First-principles data

formula; symmetry; case; functional; remark; result; measured
Y2Ir3AuSi4; C222; As_Si (site 2 of 3), 1 in 12; PET-MAD-S 1.6 (machine-learned potential); -; ΔE_sub 0.56 eV; -
Be2Zn3Se5; R3m; V_Se^{×} (site 3 of 5), 40-atom cell; HSE06; -; "average nearest-neighbor outward relaxation at the defect site -0.253 Å; maximum atomic displacement in the host lattice 0.448 Å"; -
MgCoGe; P4/nmm; -; r²SCAN; -; density of states N(E) averaged over approximately EF ± 0.2 eV 0.482 states/eV per atom; -
YZrN2; R-3m; (11-20)-oriented surface, 13.2 Å film; HSE06; -; E_vac − EF 2.13 eV; -
SrCaI4; P2/m; nanosheet, 2 layers; r2SCAN+D3(BJ); -; calculated direct band gap 4.374 eV; -
Pb2Sn2S3Se; R-3m; (10-10)-oriented surface, 3.6 Å film; HISS; -; calculated direct band gap 0.953 eV; -
HfSnS2Te2; P2/m; -; SOGGA; doubtful: it includes the strain energy of another functional's geometry; ΔEf -0.63 eV atom⁻¹; -
rock-salt YN; Fm-3m; Au substituting for Y, 1 in 16; SevenNet-l3i5 (machine-learned potential); -; ΔE_sub 6.55 eV; -
TiHfCN; P4/mmm; -; r²SCAN; -; volume 11.0 Å³/atom; -
Hf4CN3; C2/m; neutral Hf vacancy (site 4 of 4), 48-atom cell; GGA-PBEsol; -; density of states N(E) averaged over approximately EF ± 0.4 eV 0.234 states/eV per atom; -
Ba2Ta5O9; P4/mmm; N_O (site 1 of 4), 1 in 18; r²SCAN; -; density of states N(E) averaged over approximately EF ± 0.4 eV 0.137 states/eV per atom; -
Mo2S2SeTe; Pm; nanosheet, 4 layers; r2SCAN+D3(BJ); -; cleavage energy Ecl 0.51 J m⁻²; -
CuSiO3; Pmma; As_O (2-fold site), 1 in 24; r2SCAN0; "not the ground state; doubtful: the run may have ended in a false, metastable or unconverged electronic or spin state"; "calculated width of the largest electronic gap close to EF 3.159 eV; calculated energy gap between occupied and unoccupied states 3.159 eV; net spin magnetic moment per cell 3 μ_B; largest atomic spin magnetic moment 0.835 μ_B"; undoped CuSiO3 (dehydrated dioptase, R-3): band gap 3.52 eV (powder, 300 K, UV-VIS reflectance)
Nb2CuAl3; P63/mmc; (10-10)-oriented surface, 4.4 Å film; PET-OMat-S (machine-learned potential); -; γ_surf 1.88 J m⁻²; -
YScInN3; Pmmn; -; PET-OMat-S (machine-learned potential); -; B0 164 GPa; -
La3NiIn5; P31m; Tl_In (9-fold site), 1 in 15; GGA-PBEsol; -; density of states N(E) averaged over approximately EF ± 0.4 eV 0.609 states/eV per atom; -
CaScZn4; F-43m; Hg substituting for Zn, 1 in 16; HSE06; -; ΔE_sub -0.10 eV; -
montroydite (HgO); -; -; r2SCAN+rVV10; -; "lattice parameter a 6.641 Å; lattice parameter b 5.485 Å; c-axis lattice parameter 3.517 Å"; a = 6.613, b = 5.521, c = 3.522 Å (diffraction, on the paper's own axes)
Ag5Ga4; I4/mmm; (110)-oriented surface, 7.0 Å film; GAM; -; density of states N(E) averaged over approximately EF ± 0.2 eV 0.326 states/eV per atom; -
SnSi3; P1; -; r2SCAN+rVV10; doubtful: it includes the strain energy of another functional's geometry; ΔEf 0.26 eV atom⁻¹; -
Pt5Se8Te2; P-1; Sb_Se (site 1 of 4), 1 in 16; rVV10; -; density of states N(E) averaged over approximately EF ± 0.4 eV 0.311 states/eV per atom; -
V5Cr3; P4/mmm; (110)-oriented surface, 4.1 Å film; HSE06; doubtful: it includes the strain energy of another functional's geometry; γ_surf 3.09 J m⁻²; -
HfZr2STe5; Cm; nanosheet, 2 layers; HSE06+D3(BJ); -; E_vac − EF 4.90 eV; -
orthorhombic RuB2; -; Mo_Ru, 1 in 8; r²SCAN; -; "lattice parameter a 2.884 Å; lattice parameter b 4.632 Å; c-axis lattice parameter 4.056 Å; avg. dopant–NN distance (8 neighbors) 2.223 Å; relative variation of the volume per atom 0.566 %"; -